Computed values

| Crystal | Symmetry | System | Theory | Remark | Result | lab value |
|---|---|---|---|---|---|---|
| triclinic ordered Mg0.5Cd0.5GeP1.5As0.5 | P1, #1 | uniaxial [010] strain of +3% | DFT-PBEsol | doubtful | mean electronic relative permittivity 12.05; long-wavelength refractive index (mean over directions) 3.471 | - |
| rock-salt CaO | Fm-3m | - | DFT (LDA) | - | mean electronic relative permittivity 3.876; long-wavelength refractive index (mean over directions) 1.969; birefringence (extraordinary less ordinary index) 0.000 | electronic permittivity 3.4 (from n squared), refractive index 1.804 (extrapolated to infinite wavelength) |
| rhombohedral CaIn2B2O7 | R32, #155 | P = 2 GPa | EV93 | - | mean electronic relative permittivity 2.740; long-wavelength refractive index (mean over directions) 1.655; birefringence (extraordinary less ordinary index) -0.031 | - |
| rhombohedral barium stannate | R-3c, #167 | - | DFT-PBEsol | doubtful | mean electronic relative permittivity 4.978; long-wavelength refractive index (mean over directions) 2.231 | BaSnO3 (cubic perovskite, Pm-3m): electronic permittivity 4.3 (single crystal, 300 K, spectroscopic ellipsometry), refractive index 2.2 (single crystal, at 400 nm) |
| monoclinic cadmium orthogermanate | C2/m, #12 | with the lattice vectors of Cd2HfO4 | DFT-PBEsol | doubtful | mean electronic relative permittivity 7.373; long-wavelength refractive index (mean over directions) 2.715 | - |
| triclinic CdGaAlSSe3 | P1, #1 | - | r2SCAN+D3(BJ) | - | mean electronic relative permittivity 5.711; long-wavelength refractive index (mean over directions) 2.390 | - |
| monoclinic K2AuCuS2 (potassium gold copper sulfide) | C2/m, #12 | - | EV93 | - | mean electronic relative permittivity 4.442; long-wavelength refractive index (mean over directions) 2.108 | - |
| tetragonal MgY2SiO6 | I4/m, #87 | - | r2SCAN+D3(BJ)-ATM | - | mean electronic relative permittivity 4.006; long-wavelength refractive index (mean over directions) 2.002; birefringence (extraordinary less ordinary index) 0.098 | - |
| cubic boron arsenide | F-43m, #216 | - | DFT-PBEsol | - | mean electronic relative permittivity 9.872; long-wavelength refractive index (mean over directions) 3.142; birefringence (extraordinary less ordinary index) 0.000 | refractive index 3.29 (at 657 nm, Fabry-Perot interference) |
| CaYPS | R3m | - | HLE16 | - | mean electronic relative permittivity 6.977; long-wavelength refractive index (mean over directions) 2.641 | - |
| rhombohedral Cd3Zn4Se7 (cadmium zinc selenide) | R3, #146 | - | DFT-PBEsol | doubtful | mean electronic relative permittivity 7.758; long-wavelength refractive index (mean over directions) 2.785 | - |
| RbKAuAs | Ama2 | at 6 GPa | DFT-PBEsol | doubtful | mean electronic relative permittivity 9.694; long-wavelength refractive index (mean over directions) 3.114 | - |
| monoclinic KAuCl2 (potassium gold chloride) | C2/m, #12 | - | DFT-PBEsol | - | mean electronic relative permittivity 2.437; long-wavelength refractive index (mean over directions) 1.561 | - |
| Hf3PbO8 | I-42m | - | DFT (r2SCAN) | - | mean electronic relative permittivity 5.231; long-wavelength refractive index (mean over directions) 2.287; birefringence (extraordinary less ordinary index) -0.138 | - |
| monoclinic LiScSSe | Cc, #9 | - | DFT-PBEsol | - | mean electronic relative permittivity 5.011; long-wavelength refractive index (mean over directions) 2.239 | - |
| tetragonal Ca4BiSeSI | I-4m2, #119 | - | DFT-PBEsol | doubtful | mean electronic relative permittivity 7.557; long-wavelength refractive index (mean over directions) 2.749 | - |
| Ga3B2P5 | R3m | - | AK13 | doubtful | mean electronic relative permittivity 8.761; long-wavelength refractive index (mean over directions) 2.960 | - |
| monoclinic Ca2SnF8 (calcium tin fluoride) | C2/m, #12 | +2.25% [010]/[001] shear strain | r2SCAN+D3(BJ) | - | mean electronic relative permittivity 2.166; long-wavelength refractive index (mean over directions) 1.472 | - |
| monoclinic MgBeGe2As2P2 | C2, #5 | - | DFT-PBEsol | doubtful | mean electronic relative permittivity 12.04; long-wavelength refractive index (mean over directions) 3.471 | - |
| SnGeSiO6 | P312 | -3% biaxial strain in the (0001) plane | N12 | - | mean electronic relative permittivity 3.824; long-wavelength refractive index (mean over directions) 1.956; birefringence (extraordinary less ordinary index) 0.006 | - |
| orthorhombic LiAgInCl3 (lithium silver indium chloride) | Imm2, #44 | - | DFT-PBEsol | - | mean electronic relative permittivity 4.628; long-wavelength refractive index (mean over directions) 2.151 | - |
| monoclinic Ba2LaSbO6 | C2/m, #12 | - | SG4 | - | mean electronic relative permittivity 4.348; long-wavelength refractive index (mean over directions) 2.085 | - |
| tetragonal KAgC2 (potassium silver carbide) | P4/mmm, #123 | - | DFT (r2SCAN) | - | mean electronic relative permittivity 3.302; long-wavelength refractive index (mean over directions) 1.817; birefringence (extraordinary less ordinary index) 0.474 | - |
| HgSb2Se2Cl2 | C2/m | +0.8% biaxial strain in the (001) plane | DFT (r2SCAN) | doubtful | mean electronic relative permittivity 7.901; long-wavelength refractive index (mean over directions) 2.811 | - |
| orthorhombic Ba2SrO3 (barium strontium oxide) | Immm, #71 | uniaxial [010] strain of +3% | r2SCAN+D3(BJ)-ATM | - | mean electronic relative permittivity 3.778; long-wavelength refractive index (mean over directions) 1.944 | - |
| hexagonal Sr2CaI6 (strontium calcium iodide) | P-62m, #189 | - | DFT (r2SCAN) | - | mean electronic relative permittivity 4.343; long-wavelength refractive index (mean over directions) 2.084; birefringence (extraordinary less ordinary index) -0.030 | - |
| monoclinic CaTlInBrCl3 | Cm, #8 | - | DFT-PBEsol | - | mean electronic relative permittivity 3.915; long-wavelength refractive index (mean over directions) 1.979 | - |
| monoclinic Sc7InO12 (scandium indium oxide) | Pm, #6 | - | DFT (r2SCAN) | - | mean electronic relative permittivity 5.082; long-wavelength refractive index (mean over directions) 2.254 | - |
| cubic ordered Cs0.5Rb0.5MgCl3 | Fm-3m, #225 | - | DFT-PBEsol | - | mean electronic relative permittivity 3.017; long-wavelength refractive index (mean over directions) 1.737; birefringence (extraordinary less ordinary index) 0.000 | - |
| tetragonal LaYO2Se | I4mm, #107 | - | r2SCAN+D3(BJ) | - | mean electronic relative permittivity 5.604; long-wavelength refractive index (mean over directions) 2.367; birefringence (extraordinary less ordinary index) -0.188 | - |
| tetragonal Sr3Y2Ag2O5Se2 | I4/mmm, #139 | - | DFT-PBEsol | doubtful | mean electronic relative permittivity 5.888; long-wavelength refractive index (mean over directions) 2.426 | - |
| tetragonal LiHg2BSe4 | I-4, #82 | +3% equibiaxial strain in (001) | DFT (r2SCAN) | doubtful | mean electronic relative permittivity 8.956; long-wavelength refractive index (mean over directions) 2.993 | - |